DFT results

ScInS3 (No. 36) | HSE06 with spin-orbit coupling | computed E_gap 2.67 eV
DyWB4 (Pbam) | HSE06 (remark: 4f levels left out) | computed E_gap 0.38 eV
Zr3GeO8 (No. 121) | HSE06 | computed E_gap 5.77 eV
SrZnSe2 (I-42d) | G0W0 with spin-orbit coupling | computed E_gap 2.66 eV
C2H2N6 (No. 14) | r2SCAN+rVV10 | computed E_gap 3.36 eV
PbFCl-type NdOCl | r2SCAN+rVV10 (remark: 4f levels left out) | computed E_gap 5.07 eV; vs expt.: NdOCl (P4/nmm): band gap = 4.57 eV (nanostructure)
PbCd7Zn8Se8S8 (No. 1) | G0W0 with spin-orbit coupling | computed E_gap 1.72 eV
ordered Hg0.5Zn0.5S (No. 160) | HSE06 | computed E_gap 1.39 eV
SnIBr (No. 62) | r2SCAN+rVV10 | computed E_gap 2.63 eV
CaBi2O4 (C2/m) | HSE06 | computed E_gap 3.72 eV
ZnAlSbTe (No. 160) | DD-r2SCANH with spin-orbit coupling | computed E_gap 1.99 eV
CsTbZnSe3 (No. 63) | HSE06 (remark: 4f levels left out) | computed E_gap 2.99 eV
Ag8Al7BO16 (No. 1) | r2SCANh | computed E_gap 2.12 eV
CuMgInTe3 (No. 122) | HSE06 | computed E_gap 1.52 eV
Ag2CdSnSe2S2 (No. 5) | DD-RSH-CAM with spin-orbit coupling | computed E_gap 1.33 eV
AgBiW2O8 (C2/m) | HSE06 | computed E_gap 3.97 eV
CuAlSnS4 (No. 74) | HSE06 | computed E_gap 1.46 eV
AuGeI5 (C2/c) | G0W0 with spin-orbit coupling | computed E_gap 2.57 eV
NdAsTe (No. 62) | HSE06 (remark: 4f levels left out) | computed E_gap 0.46 eV
Cd12Zn4Se15S (R3m) | HSE06 | computed E_gap 1.73 eV
Tb2SiO4Se (No. 57) | DD-RSH-CAM (remark: 4f levels left out) | computed E_gap 4.32 eV
3R-CuRhO2 | r2SCAN+U | computed E_gap 1.15 eV; vs expt.: band gap = 1.9 eV (3-layer polytype, powder, absorption edge in diffuse reflectance)
Y2Sc2Tl2O (No. 139) | HSE06 | computed E_gap 0.00 eV
BiSc15In32O72 (P3) | HSE06 | computed E_gap 2.69 eV